{"formula": "Ga1 Ni2 V1", "sg": "P4/mmm, #123", "case": "(1 1 0) face, 7.4 Å slab", "xc": "DFT-r2SCAN", "surface energy γ [J/m²]": 1.9}
{"formula": "Mg1 O8 Si2 Zn3", "sg": "C2, #5", "case": "neutral interstitial Li atom, 28-atom supercell", "xc": "DFT-r2SCAN", "maximum atomic displacement in the host lattice [Å]": 0.274}
{"formula": "Pt1 Se1 Te1", "sg": "P2_1/m, #11", "case": "(0 1 0) face, 9.8 Å slab", "xc": "PET-OMAD-S (machine-learned potential)", "surface energy γ [J/m²]": 1.0}
{"formula": "N2 Zr3", "sg": "R3m, #160", "xc": "HISS", "D(E) averaged from about 0.2 eV below to about 0.2 eV above E_F [states/eV per atom]": 0.471}
{"formula": "O2 Pd1 Rb2", "sg": "Immm, #71", "case": "N substitutional on O, site fraction 1/14", "xc": "DFT-r2SCAN", "total magnetization of the cell [Bohr magnetons]": 1, "largest local spin magnetic moment μ_spin [Bohr magnetons]": 0.533}
{"formula": "potassium hexafluoroarsenate (KAsF6)", "sg": "C2/m, #12", "case": "(0 1 0) face, 11.5 Å slab", "xc": "DFT (LDA)", "E_vac − E_CBM [eV]": 4.2}
{"formula": "silver gallium sulfide (AgGaS2)", "sg": "Pmn2_1, #31", "measured": "AgGaS2 (chalcopyrite, I-42d): band gap 2.63 eV (direct)", "xc": "DFT-r2SCAN", "remark": "doubtful: the gap is so narrow that the bands may be crossed or inverted", "calculated band gap E_g [eV]": 0.1}
{"formula": "Al3 Mn4 Ta1", "sg": "P4/mmm, #123", "case": "(1 1 0) face, 8.5 Å slab", "xc": "HISS", "magnetization M [μB per atom]": 1.7}
{"formula": "magnesium aluminate (MgAl2O4)", "sg": "R3m, #160", "measured": "MgAl2O4 (Fd-3m): volume 9.42 Å³/atom (diffraction)", "xc": "DFT-PBEsol", "average volume per atom [Å³/atom]": 9}
{"formula": "As1 In3 Sb2", "sg": "Cmc2_1, #36", "xc": "WC", "D(E) averaged from about 0.4 eV below to about 0.4 eV above E_F [states/eV per atom]": 0.369}
{"formula": "BaP2O4H4", "sg": "Ccce", "case": "N substituting for O, 1 in 16", "xc": "r²SCAN+D4", "remark": "doubtful: it includes the strain energy of another functional's geometry", "substitutional energy [eV]": 5.3}
{"formula": "N4 Ti4 V1", "sg": "I4/m, #87", "xc": "DFT-PBEsol", "bulk modulus K [GPa]": 256}
{"formula": "Mg5 Pt2", "sg": "P-1, #2", "case": "neutral vacancy on the Mg sublattice (next to 8 Mg and 4 Pt), 28-atom host supercell, Pt-rich regime", "xc": "r²SCAN-L", "remark": "doubtful: it includes the strain energy of another functional's geometry", "energy of formation [eV]": 0.4}
{"formula": "stannite Cu2ZnSiTe4", "case": "Hf substitutional on Cu, site fraction 1/10", "measured": "undoped Cu2ZnSiTe4 (tetragonal, I-42m): band gap 1.47 eV", "xc": "DFT-HSE06", "calculated largest E_g near the Fermi energy [eV]": 0.825}
{"formula": "Ag2 Au7", "sg": "P-31m, #162", "case": "(10-10) face, 8.6 Å slab", "xc": "DFT-PBEsol", "calculated band gap E_g [eV]": 0.0}
{"formula": "As1 Ga1 In7 Sb7", "sg": "P1, #1", "case": "neutral vacancy on the In sublattice (site 5 of 7), 48-atom supercell", "xc": "AM05", "remark": "doubtful: the moment doesn't fit the electron count, so bands are partly filled on this k-mesh", "calculated HOMO-LUMO energy gap ΔE_HL [eV]": 0.000}
{"formula": "6R-TaSe2", "sg": "R3m", "case": "Al substituting for Ta (site 1 of 2), 1 in 8", "xc": "DFT-r2SCAN", "remark": "doubtful: it includes the strain energy of another functional's geometry", "substitutional energy [eV]": 0.5}
{"formula": "tetragonal silicon disulfide", "case": "Zn substitutional on Si, site fraction 1/8", "xc": "DFT-PBEsol", "substitutional energy [eV]": 2.9}
{"formula": "Al1 As2 In4 Sb3", "sg": "Imm2, #44", "xc": "DFT-PBEsol", "average volume per atom [Å³/atom]": 31}
{"formula": "Ti5MoSi2", "sg": "P-4m2", "xc": "DFT-r2SCAN", "D(E) averaged from about 0.4 eV below to about 0.4 eV above E_F [states/eV per atom]": 1.241}
{"formula": "Co8 N1", "sg": "Fm-3m, #225", "case": "(1 1 1) face, 4.1 Å slab", "xc": "DFT-HSE06", "calculated band gap E_g [eV]": 0.0}
{"formula": "Be2 Hg3 Te10 Zn5", "sg": "Pm, #6", "xc": "DFT-HSE06", "calculated band gap E_g [eV]": 1.5}
{"formula": "W5Mo3", "sg": "P4/mmm", "case": "(110) surface, 4.4 Å film", "xc": "DFT-r2SCAN", "surface energy γ [J/m²]": 3.2}
{"formula": "Ta1 W5", "sg": "C2/m, #12", "case": "(1 1 0) face, 12.0 Å slab", "xc": "DFT-PBEsol", "work function φ [eV]": 4.2}